First-principles data

## RbNiO2 (Cmcm)
r²SCAN results
cell volume per atom: 19.3 A^3/atom

## triclinic Na6Si2O7 (hexasodium disilicate) (No. 1)
a learned potential, on a structure that the potential relaxed and DFT didn't results
mean atomic volume of the structure optimised with a machine-learned potential and not with DFT: 12.65 A^3/atom
MLIP formation energy (MLIP-relaxed structure, no DFT relaxation): -2.462 eV atom⁻¹
MLP-predicted formation energy with respect to competing phases for a structure relaxed by the MLP only, without DFT: 37 meV/atom
measured: Na6Si2O7 (phase not stated): formation enthalpy -3583 kJ/mol (298 K)

## orthorhombic VO (vanadium(II) oxide) (No. 57), element: V
PBEsol+U+V (U and V by linear response) results
maximum local magnetic moment (PBEsol+U+V): 2.20 Bohr magnetons

## monoclinic Ba1 Cu2 Ge2 (No. 12)
r²SCAN results
cell volume per atom: 21.7 A^3/atom

## trigonal Pm2O3 (promethia) (No. 164), element: O
r2SCAN, with a core hole results
site-averaged oxygen 1s XPS binding energy calculated with a core hole: 527.39 eV
range of O 1s core-level binding energies across sites: 0.25 eV

## orthorhombic Lu2 O5 Sr1 Zn1 (No. 71)
r²SCAN results
cell volume per atom: 12.9 A^3/atom

## tetragonal GaO(OH) (gallium oxide hydroxide) (No. 109)
r²SCAN results
ΔEf: -1.62 eV atom⁻¹
measured: GaO(OH) (Pnma): formation enthalpy -705.1 kJ/mol, or -1.827 eV/atom (powder, from solubility measurements and heat-capacity entropy)

## tetragonal Eu1 F1 S1 (No. 129)
r²SCAN results
bulk modulus B0: 84 GPa